Calculated properties

crystal, space group, method, remark, result, lab value
BaTi6O12, C2/m, hybrid DFT (HSE06), -, largest unsigned sphere-projected magnetic moment among titanium sites 0.33 μ_B, -
EuScO3, Pnma, DFT (r2SCAN), -, mean atomic volume 13 Å^3/atom, volume 12.59 Å³/atom (diffraction)
CrTiF6, I4/mmm, r2SCAN+U, "Some of its fitted couplings may be false, so none of these values can be relied on", asymptotic Curie temperature -3.7 K, -
Rb2Cu2Mo3O12, C2/c, r2SCAN+U, -, Mo–O nearest-neighbor distance 1.71 Å; Cu–O nearest-neighbor distance 1.91 Å; Rb–O nearest-neighbor distance 2.83 Å, -
AgAlSe2, R-3m, DFT (r2SCAN), -, hole effective mass in the ab plane 0.46 m₀; effective hole mass along the crystallographic c axis 1.1 m₀, -
C9H6N2OS2, P-1, r2SCAN+rVV10, -, hole effective mass at 10° from the a axis 4.8 m₀; hole mass 18° off the ab-plane normal 7.7 m₀; effective hole mass along a direction 15 degrees from the crystallographic b axis 16 m₀, -
ZrTiAu2Ge4, P4mm, DFT (r2SCAN), -, Zr 4d orbital occupancy per atom 3.2; normalized first moment of the occupied Zr 4d projected density of states about E_F -2.40 eV; Ti 3d orbital occupancy per atom 3.0; normalized first moment of the occupied Ti 3d projected density of states about E_F -1.69 eV; Au 5d orbital occupancy per atom 9.6; normalized first moment of the occupied Au 5d projected density of states about E_F -5.04 eV, -
RbEuAsS3, P21/c, r2SCAN+rVV10 shifted to the HSE06 gap, -, long-wavelength index of refraction 2.27; ε_∞ 5.16; n at 589 nm 2.76; zero-frequency electronic birefringence Δn(0) 0.055; refractive-index anisotropy at 589 nm 0.433; direct absorption onset at α = 1 μm⁻¹ 2.09 eV, -
SrFeRhGe2, I-4m2, DFT (r2SCAN), "metallic, and in good metals electrons carry most of the heat", bulk/shear modulus ratio 1.58; longitudinal wave speed c_L 4.55 km s⁻¹; sound velocity v_T (shear mode) 2.67 km s⁻¹; average acoustic velocity 2.96 km s⁻¹; Debye characteristic temperature 331 K; lower limit of lattice thermal conductivity 0.78 W/mK, -
KPN2, I-42d, DFT (r2SCAN), -, potassium electric field gradient (V_zz) 1.15 ×10²¹ V/m²; EFG asymmetry parameter η at the K site 0.00; magnitude of e²qQ/h at the K site 1.68 MHz; highest nuclear quadrupole resonance frequency of potassium 0.839 MHz; phosphorus electric field gradient (V_zz) 0.191 ×10²¹ V/m²; EFG asymmetry parameter η at the P site 0.00, -
La8Ir3Te4S, R-3m, r2SCAN+rVV10, -, average volume of lanthanum atoms by Bader partitioning 23.0 Å^3; average volume of iridium atoms by Bader partitioning 34.2 Å^3; average volume of tellurium atoms by Bader partitioning 41.7 Å^3; average volume of sulfur atoms by Bader partitioning 29.6 Å^3, -
Cr2NiRu, I4/mmm, DFT (r2SCAN), -, wavelength of the dip in reflectivity 480 nm; R_min at the reflectivity dip 58 %, -
MgIn, Cm, DFT (r2SCAN), -, In 5s projected DOS at the Fermi level (states/eV per In atom) 0.13; In 5p projected DOS at the Fermi level (states/eV per In atom) 0.44, -
Pd3Te2, Ibam, DFT (r2SCAN), -, Pd–Te nearest-neighbor distance 2.65 Å, -
RaAc2MnS5, I4/mcm, r2SCAN+rVV10, -, in-plane electron effective mass m*_ab 0.47 m₀; electron m* (∥ c) 0.88 m₀, -
MgNi5Ga2, I4/mmm, DFT (r2SCAN), -, average volume of magnesium atoms by Bader partitioning 4.9 Å^3; average volume of nickel atoms by Bader partitioning 13.2 Å^3; average volume of gallium atoms by Bader partitioning 11.8 Å^3, -